Computed values

Calculations on neutral antisite hafnium on the scandium sublattice (Hf_Sc) in Hf2P4ScY (#10) (32 atoms per supercell) with PBEsol yield a density of states N(E) averaged over approximately EF ± 0.4 eV of 0.343 states/eV per atom.
Calculations on a lutetium substitutional on bismuth (Lu_Bi) (site 1 of 2) in Bi2O4Sr (#12) (1 out of 8) with vdW-DF yield a calculated largest spacing between adjacent energy levels near the Fermi level of 2.420 eV and a calculated ε(lowest unoccupied) − ε(highest occupied) of 2.420 eV.
Calculations on an arsenic substitutional on tin (As_Sn) in kesterite-type CZTSe (1 out of 5) with HSE06 yield a calculated ε(lowest unoccupied) − ε(highest occupied) of 0.170 eV, a net μ_spin per cell of 1 Bohr magnetons and a largest local spin magnetic moment μ_spin of 0.122 Bohr magnetons.
With HSE06, we obtain for a (11-20) film of AgInSe2 (about 9 Å thick (on the ordered crystal's own axes), with S for the outermost Se) a calculated minimum vertical band gap of 1.478 eV.
With r2SCAN, we obtain for rutile molybdenum dioxide an a-axis lattice constant of 4.638 Å, a length of lattice vector c of 3.195 Å, a crystallographic density Dx of 6.181 g/cm³, a mean nearest-neighbour (NN) spacing of 2.000 Å and an average distance d_avg from Mo to the 6 nearest atoms of 2.031 Å. In the lab, it shows a = 4.847, c = 2.814 Å (diffraction). In the lab, MoO2 (monoclinic, P21/c) shows a density of 6.34 g/cm³.
Calculations on IrTaZn2 (#216) with PET-MAD-S 1.6+D3(BJ) (machine-learned potential) (remark: doubtful: the cell is unstable against strain in DFT) yield an elastic constant C11 of 187.9 GPa, an elastic constant C12 of 200.3 GPa and an elastic constant C44 of 61.58 GPa.
With PBEsol, we obtain for CaGe2Pt4(001) surface (#136) (3.9 Å thick layer) a surface energy per unit area of 1.41 J/m^2.
With r2SCAN, we obtain for Pb7Se6Te(100) surface (#12) (13.6 Å thick layer) an IP of 4.62 eV.
With PBEsol, we obtain for Co4Cu2PdPt (#123) a density of states N(E) averaged over approximately EF ± 0.4 eV of 1.209 states/eV per atom, a near-EF spin polarization of -69.60 % and a largest local spin magnetic moment μ_spin of 1.738 Bohr magnetons.
With HISS, we obtain for K2O5S2 (#11) a calculated E_gap of 5.55 eV.
With r²SCAN+rVV10, we obtain for a neutral Se-on-Sn antisite in Ag3SnSe3 (R-3) (28-atom cell, from the pure elements) (remark: doubtful: it includes the strain energy of another functional's geometry) a formation enthalpy of 2.10 eV.
With HSE06+D3(BJ), we obtain for a zirconium substitutional on tungsten (Zr_W) in 2H-tungsten disulfide (1 out of 8) (remark: doubtful: the moment doesn't fit the electron count, so bands are partly filled on this k-mesh) a calculated largest spacing between adjacent energy levels near the Fermi level of 0.475 eV, a calculated ε(lowest unoccupied) − ε(highest occupied) of 0.000 eV, a net μ_spin per cell of 1.5 Bohr magnetons and a largest local spin magnetic moment μ_spin of 0.233 Bohr magnetons. In the lab, undoped WS2 (P63/mmc) shows a band gap of 1.49 eV (scanning tunnelling spectroscopy).